Relaxed structures from a DFT study of Er on Zn's site in ZnTe (F-43m)

They can include metastable forms and reference structures, such as a clean host or a free molecule. Learned potentials proposed many of the starting structures, and made any amorphous part.

A periodic cell (ErTe64Zn63, charge +1), relaxed in r2SCAN+rVV10 with forces of up to 0.11 eV/Å left:
128
Lattice="-12.1628 0 12.1628 0 12.1628 12.1628 -12.1628 12.1628 0" pbc="T T T"
Zn -3.1 3.107 0.038
Zn -6.071 6.075 0.019
Zn -9.038 9.049 0.032
Zn -9.116 6.081 3.048
Zn -3.121 0.046 3.122
Zn -6.093 3.058 3.051
Zn -0.039 3.104 3.096
Zn -3.051 6.098 3.054
Zn -12.132 9.049 3.124
Zn -6.074 9.119 3.051
Zn -9.062 12.138 3.101
Te -4.562 4.565 4.564
Te -7.601 7.603 4.562
Te -10.642 10.644 4.572
Te -13.685 13.687 4.575
Zn -6.081 0.021 6.082
Zn -9.113 3.056 6.072
Zn -3.049 3.058 6.093
Zn -12.144 6.075 6.092
Zn -6.08 6.09 6.083
Zn -0.017 6.073 6.07
Zn -15.2 9.128 6.094
Zn -9.113 9.119 6.089
Zn -3.048 9.119 6.077
Zn -6.083 12.148 6.08
Zn -12.163 12.168 6.101
Zn -9.125 15.204 6.091
Te -7.599 4.565 7.6
Te -10.64 7.606 7.604
Te -4.559 7.604 7.604
Te -13.681 10.646 7.606
Te -7.603 10.642 7.605
Te -16.722 13.687 7.603
Te -10.642 13.685 7.606
Te -13.685 16.725 7.606
Zn -9.039 0.046 9.043
Zn -0.028 9.048 9.041
Zn -12.126 3.107 9.065
Zn -6.069 3.059 9.113
Zn -15.199 6.094 9.127
Zn -9.11 6.098 9.112
Zn -3.046 6.082 9.117
Zn -18.231 9.128 9.126
Zn -12.16 9.129 9.125
Zn -6.087 9.119 9.115
Zn -3.104 12.14 9.06
Zn -15.202 12.17 9.124
Zn -9.124 12.165 9.125
Zn -12.165 15.206 9.125
Zn -6.091 15.204 9.125
Zn -9.123 18.235 9.125
Te -10.64 4.578 10.641
Te -13.682 7.607 10.644
Te -7.602 7.606 10.642
Te -16.72 10.646 10.644
Te -10.642 10.645 10.644
Te -4.568 10.644 10.643
Te -19.749 13.687 10.641
Te -13.682 13.685 10.643
Te -7.604 13.685 10.644
Te -16.719 16.725 10.641
Te -10.643 16.723 10.645
Te -13.68 19.762 10.645
Zn -9.066 3.103 12.123
Zn -6.093 6.073 12.146
Zn -3.122 9.048 12.134
Zn -12.163 6.105 12.163
Zn -15.201 9.129 12.165
Zn -9.124 9.129 12.161
Zn -18.224 12.168 12.164
Zn -12.162 12.169 12.163
Zn -6.1 12.167 12.163
Zn -15.201 15.206 12.161
Zn -9.124 15.206 12.165
Zn -12.162 18.23 12.164
Er -12.165 24.25 12.16
Te -13.685 4.578 13.686
Te -16.722 7.606 13.686
Te -10.642 7.607 13.684
Te -19.753 10.644 13.684
Te -13.682 10.645 13.684
Te -7.604 10.646 13.683
Te -16.719 13.685 13.684
Te -10.641 13.685 13.684
Te -4.574 13.688 13.687
Te -19.752 16.735 13.69
Te -13.681 16.723 13.683
Te -7.604 16.725 13.687
Te -16.758 19.73 13.693
Te -10.643 19.762 13.683
Te -22.694 13.798 13.794
Te -13.84 22.656 13.841
Zn -9.126 6.093 15.2
Zn -12.165 9.129 15.202
Zn -6.094 9.127 15.201
Zn -15.201 12.165 15.202
Zn -9.123 12.17 15.202
Zn -18.235 15.204 15.201
Zn -12.16 15.206 15.202
Zn -15.201 18.235 15.202
Te -13.684 7.606 16.724
Te -16.72 10.642 16.723
Te -10.643 10.646 16.722
Te -19.745 13.692 16.744
Te -13.681 13.685 16.722
Te -7.602 13.687 16.724
Te -22.799 16.735 16.736
Te -16.725 16.724 16.726
Te -10.639 16.725 16.722
Te -19.767 19.763 16.722
Te -13.691 19.73 16.759
Te -16.75 22.796 16.752
Zn -9.125 9.128 18.232
Zn -12.162 12.167 18.227
Zn -15.201 15.205 18.235
Zn -18.244 18.251 18.245
Te -16.746 13.693 19.742
Te -22.795 19.729 19.731
Te -19.736 22.796 19.738
Te -13.682 10.644 19.758
Te -10.64 13.687 19.755
Te -19.763 16.724 19.763
Te -13.691 16.739 19.751
Te -16.721 19.764 19.768
Te -22.646 22.655 22.649
Te -13.796 13.8 22.695
Te -16.738 16.739 22.798
Te -19.729 19.73 22.797

A periodic cell (ErTe64Zn63, charge -1), relaxed in r2SCAN+rVV10:
128
Lattice="-12.1628 0 12.1628 0 12.1628 12.1628 -12.1628 12.1628 0" pbc="T T T"
Zn -6.123 6.116 0.013
Er -0.152 0.175 0.239
Zn -2.304 0.656 2.248
Zn -0.597 2.334 2.306
Zn -6.091 3.032 3.084
Zn -3.034 6.083 3.062
Zn -12.136 9.025 3.128
Zn -9.018 12.116 3.127
Te -4.557 4.556 4.575
Te -7.61 7.604 4.556
Te -10.67 10.664 4.562
Te -13.75 13.691 4.704
Zn -6.084 6.083 6.064
Zn -9.142 9.136 6.056
Zn -12.207 12.189 6.111
Zn -6.106 12.169 6.067
Zn -15.219 15.219 6.153
Te -7.607 4.563 7.593
Te -10.661 7.614 7.576
Te -4.57 7.604 7.595
Te -13.713 10.616 7.589
Te -7.624 10.65 7.588
Te -16.759 13.662 7.597
Te -10.644 13.696 7.59
Te -13.667 16.749 7.605
Zn -6.071 3.035 9.091
Zn -9.131 6.104 9.085
Zn -3.04 6.07 9.093
Zn -12.185 9.137 9.107
Zn -6.108 9.128 9.096
Zn -0.03 9.113 9.097
Zn -15.21 12.165 9.099
Zn -9.144 12.185 9.108
Zn -3.118 12.167 9.05
Zn -12.174 15.202 9.108
Zn -6.166 15.226 9.075
Zn -9.15 18.259 9.118
Te -10.654 4.588 10.612
Te -13.694 7.606 10.621
Te -7.621 7.613 10.628
Te -16.73 10.639 10.639
Te -10.651 10.643 10.63
Te -4.587 10.644 10.623
Te -19.748 13.688 10.611
Te -13.695 13.679 10.636
Te -7.621 13.682 10.635
Te -16.738 16.728 10.623
Te -10.65 16.721 10.646
Te -13.695 19.739 10.617
Zn -8.986 3.178 12.064
Zn -6.093 6.093 12.14
Zn -3.162 8.999 12.09
Zn -15.225 15.206 12.143
Zn -12.172 6.111 12.153
Zn -15.21 9.119 12.158
Zn -9.136 9.133 12.171
Zn -18.246 12.168 12.15
Zn -12.171 12.164 12.151
Zn -6.109 12.158 12.164
Zn -9.126 15.206 12.167
Zn -12.181 18.238 12.161
Zn -9.14 21.289 12.17
Te -13.746 4.613 13.617
Te -4.625 13.742 13.625
Te -16.723 7.597 13.687
Te -10.647 7.6 13.684
Te -19.753 10.626 13.678
Te -13.69 10.642 13.678
Te -7.608 10.635 13.689
Te -16.738 13.687 13.68
Te -10.649 13.679 13.684
Te -13.707 16.724 13.681
Te -7.599 16.716 13.691
Te -19.753 16.8 13.696
Te -16.808 19.749 13.7
Te -10.645 19.747 13.684
Te -22.441 13.849 13.779
Te -13.854 22.474 13.795
Zn -18.235 9.112 15.199
Zn -12.17 9.12 15.197
Zn -15.213 12.168 15.193
Zn -9.119 12.167 15.203
Zn -18.281 15.212 15.181
Zn -12.173 15.21 15.194
Zn -9.118 18.235 15.195
Zn -15.232 18.259 15.187
Zn -21.377 18.204 15.294
Zn -18.233 21.343 15.308
Te -22.979 16.621 16.563
Te -16.665 22.929 16.597
Te -13.679 7.601 16.731
Te -16.734 10.646 16.721
Te -10.646 10.641 16.724
Te -13.696 13.689 16.719
Te -7.604 13.663 16.746
Te -16.759 16.735 16.71
Te -10.647 16.723 16.717
Te -19.81 19.765 16.715
Te -19.763 13.721 16.767
Te -13.734 19.746 16.765
Zn -21.419 15.305 18.147
Zn -15.209 9.117 18.229
Zn -12.172 12.165 18.227
Zn -15.231 15.219 18.217
Zn -9.121 15.201 18.232
Zn -24.253 18.188 18.175
Zn -18.288 18.261 18.239
Zn -12.176 18.253 18.22
Zn -15.315 21.387 18.156
Zn -18.2 24.23 18.195
Zn -21.296 21.28 18.261
Te -16.778 13.712 19.731
Te -10.66 13.691 19.75
Te -19.841 16.734 19.719
Te -13.714 16.762 19.726
Te -16.759 19.807 19.715
Te -13.704 10.652 19.753
Te -22.841 19.759 19.753
Te -19.778 22.809 19.768
Zn -12.168 15.27 21.207
Zn -15.237 18.311 21.226
Zn -9.12 12.181 21.262
Zn -18.264 21.283 21.287
Te -13.876 13.875 22.645
Te -16.847 16.835 22.69
Te -19.797 19.777 22.81
Te -22.799 22.786 22.76
Zn -15.392 15.382 24.27

A periodic cell (ErTe64Zn63, atomic moments summing to 0.5 μB), relaxed in r2SCAN+rVV10:
128
Lattice="-12.1628 0 12.1628 0 12.1628 12.1628 -12.1628 12.1628 0" pbc="T T T"
Zn -3.117 3.087 0.031
Zn -6.088 6.083 0.012
Zn -3.042 6.08 3.043
Zn -6.079 9.117 3.043
Zn -0.041 3.086 3.117
Zn -9.049 12.13 3.106
Te -4.56 4.555 4.56
Te -7.602 7.596 4.559
Te -10.645 10.633 4.559
Te -13.701 13.654 4.552
Zn -12.15 6.09 6.064
Zn -6.08 6.079 6.08
Zn -0.014 6.082 6.092
Zn -9.121 9.118 6.079
Zn -3.041 9.118 6.082
Zn -6.075 12.146 6.087
Zn -12.169 12.161 6.077
Zn -15.211 15.181 6.069
Zn -9.125 15.198 6.085
Te -7.601 4.556 7.601
Te -10.639 7.599 7.6
Te -4.559 7.595 7.602
Te -13.683 10.637 7.6
Te -7.602 10.634 7.601
Te -16.728 13.672 7.595
Te -10.645 13.673 7.599
Te -13.69 16.702 7.591
Zn -12.12 3.095 9.037
Zn -6.087 3.024 9.11
Zn -15.2 6.078 9.121
Zn -9.119 6.081 9.118
Zn -12.164 9.121 9.119
Zn -6.084 9.116 9.118
Zn -3.102 12.13 9.066
Zn -15.205 12.159 9.117
Zn -9.123 12.16 9.12
Zn -12.164 15.197 9.118
Zn -6.087 15.2 9.124
Zn -15.209 18.219 9.112
Zn -9.123 18.239 9.122
Zn -12.182 21.225 9.087
Te -10.64 4.555 10.642
Te -13.681 7.596 10.643
Te -7.602 7.597 10.639
Te -16.721 10.636 10.641
Te -10.641 10.637 10.641
Te -4.566 10.627 10.645
Te -19.761 13.657 10.624
Te -13.683 13.677 10.641
Te -7.601 13.674 10.643
Te -16.73 16.704 10.634
Te -10.642 16.715 10.64
Te -13.687 19.738 10.639
Zn -9.047 3.079 12.123
Zn -6.081 6.073 12.146
Er -12.161 0.103 12.165
Zn -12.162 6.086 12.162
Zn -15.203 9.12 12.161
Zn -9.121 9.12 12.163
Zn -18.238 12.159 12.156
Zn -12.162 12.159 12.161
Zn -6.085 12.161 12.166
Zn -15.205 15.198 12.161
Zn -9.121 15.199 12.161
Zn -12.163 18.228 12.159
Zn -15.251 21.211 12.151
Zn -9.082 21.222 12.169
Te -13.683 4.555 13.682
Te -16.722 7.598 13.686
Te -10.643 7.597 13.682
Te -19.759 10.629 13.677
Te -13.683 10.637 13.684
Te -7.603 10.638 13.683
Te -16.723 13.674 13.68
Te -10.642 13.678 13.683
Te -4.563 13.663 13.696
Te -19.737 16.739 13.681
Te -13.683 16.716 13.682
Te -7.597 16.712 13.686
Te -16.756 19.733 13.69
Te -10.64 19.742 13.68
Te -13.774 22.675 13.756
Te -22.628 13.851 13.862
Zn -9.127 6.072 15.199
Zn -12.161 9.121 15.204
Zn -6.097 9.11 15.206
Zn -15.203 12.161 15.203
Zn -9.12 12.161 15.205
Zn -18.238 15.2 15.199
Zn -12.163 15.199 15.204
Zn -6.077 15.193 15.207
Zn -15.202 18.239 15.2
Zn -9.118 18.228 15.206
Zn -12.146 21.231 15.229
Zn -15.245 24.26 15.231
Te -13.684 7.598 16.724
Te -16.721 10.634 16.724
Te -10.642 10.638 16.724
Te -13.68 13.674 16.725
Te -7.6 13.681 16.724
Te -16.721 16.718 16.723
Te -10.636 16.71 16.728
Te -19.771 19.748 16.721
Te -13.689 19.749 16.736
Te -19.729 13.684 16.756
Te -22.809 16.743 16.754
Te -16.764 22.782 16.753
Zn -9.119 9.113 18.235
Zn -12.155 12.163 18.244
Zn -6.085 12.155 18.239
Zn -15.2 15.199 18.238
Zn -9.117 15.189 18.249
Zn -18.244 18.238 18.242
Zn -15.208 21.28 18.247
Te -16.747 13.685 19.742
Te -13.68 16.75 19.729
Te -22.8 19.744 19.746
Te -19.729 22.782 19.728
Te -13.678 10.633 19.763
Te -10.624 13.658 19.768
Te -19.766 16.718 19.765
Te -16.718 19.753 19.764
Zn -18.233 21.278 21.277
Zn -21.246 24.261 21.25
Te -13.849 13.855 22.629
Te -22.723 22.678 22.723
Te -16.753 16.747 22.804
Te -19.737 19.741 22.794

A periodic cell (ErTe27Zn26, charge -1), relaxed in r2SCAN+rVV10 with forces of up to 0.12 eV/Å left:
54
Lattice="9.1221 0 -9.1221 0 9.1221 -9.1221 9.1221 9.1221 0" pbc="T T T"
Te 13.654 13.654 -16.771
Te 16.675 16.595 -16.686
Te 10.674 10.865 -16.566
Zn 12.142 9.189 -15.189
Zn 15.268 12.325 -15.148
Zn 18.187 15.119 -15.111
Te 13.765 16.651 -13.759
Te 10.603 7.648 -13.729
Te 7.56 10.665 -13.702
Te 13.643 10.727 -13.735
Te 10.62 13.762 -13.695
Te 16.894 13.553 -13.558
Zn 15.308 15.127 -12.26
Zn 12.123 6.15 -12.185
Zn 9.093 9.15 -12.174
Zn 15.096 9.197 -12.177
Zn 12.141 12.225 -12.178
Te 16.404 10.998 -10.858
Te 10.547 4.641 -10.78
Te 10.726 16.69 -10.783
Te 7.548 7.636 -10.67
Te 13.652 7.625 -10.655
Te 4.516 10.659 -10.697
Te 10.616 10.678 -10.668
Te 7.574 13.694 -10.672
Te 13.62 13.783 -10.671
Er 18.127 9.375 -9.278
Zn 12.055 3.145 -9.247
Zn 9.095 6.109 -9.182
Zn 15.131 6.063 -9.153
Zn 12.112 9.143 -9.144
Zn 6.058 9.195 -9.146
Zn 9.099 12.192 -9.121
Zn 15.03 12.261 -9.087
Zn 12.118 15.24 -9.129
Te 7.529 4.632 -7.62
Te 10.597 7.603 -7.634
Te 4.509 7.67 -7.629
Te 13.644 10.638 -7.616
Te 7.57 10.686 -7.603
Te 10.623 13.712 -7.618
Zn 12.166 6.105 -6.156
Zn 3.046 3.081 -6.119
Zn 6.046 6.183 -6.089
Zn 15.203 9.124 -6.127
Zn 9.118 9.167 -6.102
Zn 9.024 3.184 -6.014
Te 10.696 10.645 -4.658
Te 4.537 4.62 -4.591
Te 7.564 7.683 -4.553
Zn 12.244 9.095 -3.22
Zn 6.03 3.073 -3.069
Zn 9.075 6.115 -3.07
Zn 1.109 1.901 -2.026

A periodic cell (ErTe27Zn26, charge +1), relaxed in HSE06:
54
Lattice="9.1221 0 -9.1221 0 9.1221 -9.1221 9.1221 9.1221 0" pbc="T T T"
Te 13.671 13.666 -16.711
Te 10.724 10.746 -16.643
Te 16.547 16.565 -16.542
Te 10.646 7.61 -13.67
Te 7.603 10.649 -13.664
Te 13.682 10.661 -13.684
Te 10.657 13.666 -13.696
Te 16.712 13.67 -13.671
Te 13.682 16.719 -13.684
Zn 6.089 6.097 -12.152
Zn 12.155 12.159 -12.15
Zn 9.121 9.127 -12.15
Te 10.829 16.566 -10.816
Te 16.622 10.769 -10.739
Te 13.692 13.671 -10.652
Te 10.645 4.583 -10.644
Te 7.6 7.603 -10.64
Te 13.675 7.605 -10.644
Te 10.64 10.639 -10.639
Te 4.58 10.65 -10.637
Te 7.61 13.68 -10.637
Zn 6.038 3.095 -9.071
Zn 3.111 6.03 -9.073
Zn 9.121 6.1 -9.121
Zn 6.093 9.129 -9.12
Zn 12.153 9.126 -9.121
Zn 9.125 12.158 -9.119
Er 9.104 18.116 -9.14
Te 7.597 4.582 -7.598
Te 4.573 7.609 -7.595
Te 10.641 7.602 -7.604
Te 7.605 10.64 -7.603
Te 13.663 10.647 -7.604
Te 10.638 13.68 -7.603
Zn 3.042 3.058 -6.078
Zn 6.075 6.088 -6.07
Zn 12.156 6.096 -6.09
Zn 9.124 9.126 -6.091
Zn 6.094 12.161 -6.089
Zn 6.019 0.072 -6.017
Zn 9.078 3.09 -6.043
Zn 0.045 6.031 -6.008
Zn 3.078 9.111 -6.043
Te 4.561 4.561 -4.56
Te 7.602 7.606 -4.568
Te 10.64 10.647 -4.578
Zn 3.108 0.072 -3.102
Zn 0.049 3.095 -3.08
Zn 9.09 6.03 -3.105
Zn 6.043 9.105 -3.08
Zn 6.082 3.06 -3.039
Zn 3.05 6.088 -3.046
Zn 3.076 3.09 -0.042
Zn 6.017 6.028 -0.038

A periodic cell (ErTe27Zn26, charge -1), relaxed in HSE06 with forces of up to 0.12 eV/Å left:
54
Lattice="9.1221 0 -9.1221 0 9.1221 -9.1221 9.1221 9.1221 0" pbc="T T T"
Er 9.08 9.167 -17.894
Te 13.659 13.703 -16.664
Te 11.049 10.775 -16.555
Te 16.513 16.419 -16.449
Zn 15.19 12.165 -15.188
Zn 12.073 15.152 -15.009
Te 10.395 13.475 -13.895
Te 13.675 16.81 -13.835
Te 10.627 7.594 -13.639
Te 13.708 10.662 -13.587
Te 16.679 13.653 -13.606
Te 7.433 10.534 -13.517
Zn 11.985 12.216 -12.257
Zn 9.115 15.043 -12.284
Zn 15.057 15.314 -12.252
Zn 12.185 18.136 -12.219
Zn 12.159 6.091 -12.124
Zn 9.063 9.12 -12.113
Zn 15.222 9.123 -12.121
Zn 6.038 12.136 -12.082
Te 13.531 13.748 -10.765
Te 10.578 16.623 -10.755
Te 16.623 10.781 -10.652
Te 10.628 4.566 -10.615
Te 7.547 7.547 -10.636
Te 13.692 7.594 -10.604
Te 4.511 10.577 -10.633
Te 10.625 10.613 -10.629
Te 7.591 13.647 -10.623
Zn 14.995 12.313 -9.182
Zn 9.086 6.1 -9.09
Zn 6.064 9.1 -9.111
Zn 12.138 9.105 -9.091
Zn 9.102 12.126 -9.102
Zn 6.047 15.124 -9.13
Zn 12.094 15.208 -9.132
Te 7.513 4.574 -7.646
Te 4.545 7.543 -7.592
Te 10.636 7.562 -7.571
Te 7.57 10.614 -7.58
Te 13.619 10.683 -7.624
Te 10.64 13.634 -7.576
Zn 6.913 0.802 -6.968
Zn 8.669 2.457 -6.575
Zn 9.118 9.105 -6.078
Zn 3.039 3.029 -6.019
Zn 0.048 5.956 -5.967
Zn 6.074 6.063 -6.048
Zn 3.186 9.036 -5.93
Te 4.549 4.552 -4.509
Te 7.584 7.59 -4.54
Te 10.621 10.616 -4.531
Zn 0.01 3.051 -3.041
Zn 3.167 3.135 -0.065

A periodic cell (ErTe27Zn26, charge -2, net moment 1 μB), relaxed in HSE06:
54
Lattice="9.1221 0 -9.1221 0 9.1221 -9.1221 9.1221 9.1221 0" pbc="T T T"
Zn 15.213 15.164 -18.187
Er 9.096 9.221 -17.889
Te 13.664 13.716 -16.659
Te 11.062 10.823 -16.521
Te 16.629 16.416 -16.443
Zn 15.174 12.168 -15.174
Zn 12.067 15.142 -14.987
Te 10.378 13.49 -13.876
Te 13.692 16.815 -13.86
Te 10.63 7.591 -13.62
Te 7.36 10.481 -13.592
Te 13.689 10.651 -13.589
Te 16.678 13.642 -13.591
Zn 11.981 12.228 -12.259
Zn 15.056 15.315 -12.257
Zn 9.017 9.148 -12.157
Zn 9.16 15.081 -12.239
Zn 12.216 18.143 -12.227
Zn 12.167 6.101 -12.095
Zn 15.216 9.135 -12.106
Zn 6.113 12.125 -12.09
Zn 18.226 12.146 -12.14
Te 13.533 13.75 -10.759
Te 10.598 10.612 -10.651
Te 10.611 16.675 -10.725
Te 10.63 4.554 -10.61
Te 7.551 7.544 -10.636
Te 13.708 7.599 -10.57
Te 4.539 10.595 -10.643
Te 16.618 10.767 -10.633
Te 7.604 13.678 -10.607
Zn 15.006 12.312 -9.181
Zn 9.073 6.073 -9.084
Zn 6.062 9.099 -9.113
Zn 12.105 9.108 -9.106
Zn 9.106 12.137 -9.102
Zn 12.1 15.216 -9.13
Te 7.522 4.55 -7.614
Te 4.556 7.541 -7.581
Te 10.625 7.553 -7.568
Te 7.568 10.62 -7.576
Te 13.546 10.712 -7.641
Te 10.657 13.63 -7.575
Zn 6.829 0.74 -7.266
Zn 8.582 2.3 -6.653
Zn 9.118 9.11 -6.071
Zn 3.034 3.055 -5.989
Zn 6.088 6.061 -6.035
Zn 3.147 9.036 -5.952
Zn 0.066 5.921 -5.941
Te 4.567 4.558 -4.479
Te 7.593 7.598 -4.518
Te 10.624 10.621 -4.522
Zn 3.176 3.12 -0.054

A periodic cell (ErTe27Zn26, net moment 1 μB), relaxed in HSE06 with forces of up to 0.15 eV/Å left:
54
Lattice="9.1221 0 -9.1221 0 9.1221 -9.1221 9.1221 9.1221 0" pbc="T T T"
Te 13.672 13.683 -16.705
Te 16.638 16.578 -16.654
Te 10.813 10.822 -16.545
Zn 15.193 18.192 -15.201
Te 10.638 7.592 -13.678
Te 7.585 10.62 -13.696
Te 13.681 10.656 -13.682
Te 10.647 13.698 -13.671
Te 16.718 13.695 -13.691
Te 13.682 16.72 -13.681
Zn 6.088 6.098 -12.166
Zn 12.166 6.086 -12.16
Zn 9.119 9.136 -12.165
Zn 6.074 12.143 -12.172
Zn 12.156 12.17 -12.155
Zn 9.098 15.17 -12.169
Zn 12.173 18.194 -12.161
Te 16.548 10.834 -10.829
Te 4.555 10.622 -10.652
Te 13.69 13.687 -10.659
Te 10.727 16.592 -10.699
Te 10.642 4.567 -10.638
Te 7.605 7.604 -10.646
Te 13.678 7.595 -10.632
Te 10.641 10.638 -10.643
Te 7.593 13.655 -10.649
Er 9.117 0.123 -9.12
Zn 6.023 3.086 -9.085
Zn 3.076 6.029 -9.1
Zn 9.123 6.1 -9.119
Zn 6.087 9.133 -9.125
Zn 12.16 9.134 -9.114
Zn 9.124 12.166 -9.12
Zn 6.045 15.144 -9.141
Te 7.604 4.565 -7.604
Te 4.567 7.595 -7.609
Te 10.64 7.605 -7.596
Te 7.603 10.638 -7.6
Te 13.69 10.623 -7.59
Te 10.653 13.656 -7.595
Zn 3.054 3.024 -6.069
Zn 0.032 6.042 -6.064
Zn 6.082 6.085 -6.081
Zn 12.158 6.098 -6.074
Zn 9.128 9.137 -6.074
Zn 6.089 12.169 -6.085
Zn 9.081 3.095 -6.012
Zn 3.093 9.088 -6.034
Te 4.563 4.556 -4.56
Te 7.607 7.591 -4.563
Te 10.662 10.622 -4.55
Zn 0.05 3.098 -3.108
Zn 6.03 9.088 -3.088
Zn 3.098 3.079 -0.036

A periodic cell (ErTe27Zn26, charge -3), relaxed in HSE06 with forces of up to 0.19 eV/Å left:
54
Lattice="9.1221 0 -9.1221 0 9.1221 -9.1221 9.1221 9.1221 0" pbc="T T T"
Te 10.724 10.743 -16.724
Te 13.67 13.69 -16.708
Te 16.628 16.713 -16.695
Zn 12.22 9.287 -15.167
Zn 18.182 15.247 -15.248
Zn 15.082 12.114 -15.107
Te 10.607 7.666 -13.761
Te 7.55 10.678 -13.753
Te 10.633 13.612 -13.72
Te 16.692 13.728 -13.744
Te 13.647 16.672 -13.661
Te 13.779 10.515 -13.544
Zn 12.103 6.15 -12.194
Zn 9.091 9.187 -12.206
Zn 12.311 12.216 -12.202
Zn 15.102 15.096 -12.097
Te 16.287 11.047 -11.115
Te 10.611 4.585 -10.693
Te 7.554 7.622 -10.708
Te 13.55 7.64 -10.651
Te 4.543 10.673 -10.691
Te 10.621 10.702 -10.693
Te 7.562 13.754 -10.684
Te 10.706 16.618 -10.722
Te 13.826 13.508 -10.495
Er 17.962 9.445 -9.49
Zn 12.181 3.123 -9.153
Zn 9.053 6.094 -9.159
Zn 9.079 12.21 -9.173
Zn 12.254 15.122 -9.246
Zn 15.114 6.155 -9.141
Zn 6.052 9.136 -9.14
Zn 12.078 9.153 -9.126
Zn 7.004 1.965 -8.207
Te 7.459 4.618 -7.723
Te 4.472 7.642 -7.646
Te 10.583 7.59 -7.633
Te 13.532 10.641 -7.55
Te 7.548 10.695 -7.631
Te 10.605 13.737 -7.649
Zn 9.043 3.14 -6.227
Zn 6.047 6.134 -6.163
Zn 12.097 6.072 -6.086
Zn 9.072 9.142 -6.141
Zn 15.096 9.108 -6.085
Zn 12.077 12.201 -6.086
Te 7.569 7.61 -4.682
Te 4.51 4.609 -4.6
Te 10.607 10.632 -4.588
Zn 9.113 6.115 -3.18
Zn 6.069 3.094 -3.086
Zn 12.151 9.104 -3.069
Zn 9.103 12.209 -3.121
Zn 7.075 8.148 -2.064

A periodic cell (ErTe27Zn26, charge +1), relaxed in DD-RSH-CAM:
54
Lattice="9.1221 0 -9.1221 0 9.1221 -9.1221 9.1221 9.1221 0" pbc="T T T"
Te 13.671 13.666 -16.711
Te 10.724 10.746 -16.643
Te 16.547 16.565 -16.542
Te 10.646 7.61 -13.67
Te 7.603 10.649 -13.664
Te 13.682 10.661 -13.684
Te 10.657 13.666 -13.696
Te 16.712 13.67 -13.671
Te 13.682 16.719 -13.684
Zn 6.089 6.097 -12.152
Zn 12.155 12.159 -12.15
Zn 9.121 9.127 -12.15
Te 10.829 16.566 -10.816
Te 16.622 10.769 -10.739
Te 13.692 13.671 -10.652
Te 10.645 4.583 -10.644
Te 7.6 7.603 -10.64
Te 13.675 7.605 -10.644
Te 10.64 10.639 -10.639
Te 4.58 10.65 -10.637
Te 7.61 13.68 -10.637
Zn 6.038 3.095 -9.071
Zn 3.111 6.03 -9.073
Zn 9.121 6.1 -9.121
Zn 6.093 9.129 -9.12
Zn 12.153 9.126 -9.121
Zn 9.125 12.158 -9.119
Er 9.104 18.116 -9.14
Te 7.597 4.582 -7.598
Te 4.573 7.609 -7.595
Te 10.641 7.602 -7.604
Te 7.605 10.64 -7.603
Te 13.663 10.647 -7.604
Te 10.638 13.68 -7.603
Zn 3.042 3.058 -6.078
Zn 6.075 6.088 -6.07
Zn 12.156 6.096 -6.09
Zn 9.124 9.126 -6.091
Zn 6.094 12.161 -6.089
Zn 6.019 0.072 -6.017
Zn 9.078 3.09 -6.043
Zn 0.045 6.031 -6.008
Zn 3.078 9.111 -6.043
Te 4.561 4.561 -4.56
Te 7.602 7.606 -4.568
Te 10.64 10.647 -4.578
Zn 3.108 0.072 -3.102
Zn 0.049 3.095 -3.08
Zn 9.09 6.03 -3.105
Zn 6.043 9.105 -3.08
Zn 6.082 3.06 -3.039
Zn 3.05 6.088 -3.046
Zn 3.076 3.09 -0.042
Zn 6.017 6.028 -0.038

A periodic cell (ErTe27Zn26, charge -1), relaxed in DD-RSH-CAM with forces of up to 0.10 eV/Å left:
54
Lattice="9.1221 0 -9.1221 0 9.1221 -9.1221 9.1221 9.1221 0" pbc="T T T"
Er 9.108 9.155 -17.883
Te 13.654 13.712 -16.662
Te 11.059 10.756 -16.568
Te 16.537 16.427 -16.46
Zn 15.186 12.167 -15.189
Zn 12.076 15.151 -14.994
Te 10.372 13.456 -13.927
Te 13.696 16.846 -13.876
Te 10.619 7.604 -13.644
Te 13.713 10.664 -13.577
Te 16.677 13.652 -13.597
Te 7.422 10.535 -13.511
Zn 11.972 12.22 -12.27
Zn 9.117 15.033 -12.294
Zn 15.052 15.333 -12.273
Zn 12.193 18.128 -12.228
Zn 9.125 3.039 -12.149
Zn 12.153 6.098 -12.125
Zn 9.06 9.12 -12.109
Zn 15.237 9.127 -12.108
Zn 6.034 12.144 -12.072
Te 13.526 13.758 -10.783
Te 10.562 16.635 -10.762
Te 10.623 4.569 -10.618
Te 7.547 7.54 -10.637
Te 13.694 7.598 -10.606
Te 4.505 10.571 -10.634
Te 10.63 10.613 -10.63
Te 16.645 10.759 -10.608
Te 7.598 13.656 -10.617
Zn 14.992 12.313 -9.183
Zn 9.083 6.095 -9.086
Zn 6.065 9.097 -9.116
Zn 12.134 9.098 -9.089
Zn 9.103 12.122 -9.101
Zn 6.05 15.132 -9.127
Zn 12.088 15.213 -9.142
Te 7.51 4.573 -7.641
Te 4.547 7.537 -7.599
Te 10.639 7.555 -7.568
Te 7.566 10.614 -7.58
Te 13.603 10.686 -7.621
Te 10.643 13.636 -7.581
Zn 6.887 0.791 -6.952
Zn 8.685 2.456 -6.565
Zn 9.118 9.104 -6.081
Zn 3.032 3.03 -6.008
Zn 0.052 5.949 -5.964
Zn 6.077 6.064 -6.045
Zn 3.197 9.031 -5.928
Te 4.548 4.557 -4.505
Te 7.587 7.594 -4.535
Te 10.616 10.613 -4.522
Zn 3.165 3.138 -0.071
